Calculated properties

Ag2MgO2 (P41212, #92) by r2SCAN => atomic volume 14.3 Å3/atom
Mg2HgF6 (R3, #146) by HSE06 => E_f -2.90 eV/atom
SbF3 (P4/mbm) by r2SCAN+D4 => E_f -2.43 eV/atom; vs experiment: SbF3 (Ama2): formation enthalpy -916 kJ/mol (298 K)
ν-DyBO3 by r2SCAN => E_f -3.37 eV/atom
wurtz-stannite AgCd2GaS4 by HSE06 => theoretical minimum direct band gap 2.22 eV, calculated density 4.65 g cm⁻³, E_hull (compound itself excluded from the hull) -2 meV atom⁻¹; vs experiment: band gap 2.15 eV (300 K), density 4.7557 g/cm³ (orthorhombic, X-ray density)
RbSnAs (P63mc) by r2SCAN+rVV10 => atomic volume 33.0 Å3/atom
KLaPdO3 (C2/m, #12) by r2SCAN => magnetic moment 0.00 Bohr magnetons per atom
Mn2Fe3Al3 (I4/mmm, #139) by r2SCAN (remark: the magnetic order is undecided) => magnetic moment 1.56 Bohr magnetons per atom
YNiO3 (Pnma) by PBE => magnetic moment 0.20 Bohr magnetons per atom
Mg2RhB2 (Immm) by r2SCAN => atomic volume 11.9 Å3/atom
NaLuSe2 (R-3m, #166) by HSE06 => magnetic moment 0.00 Bohr magnetons per atom
LiMo3Se3 (Pmna, #53) by r2SCAN => magnetic moment 0.00 Bohr magnetons per atom
Li11P2S9Cl3 (P1) by HSE06 => theoretical minimum direct band gap 3.43 eV
ZrReSi (P-62m) by r2SCAN => atomic volume 16.0 Å3/atom
BiSbPoS2 (P21/c, #14) by r2SCAN+rVV10 => E_f -0.24 eV/atom
NiGaO(AsO4) (C2/c) by r2SCAN => E_f -1.53 eV/atom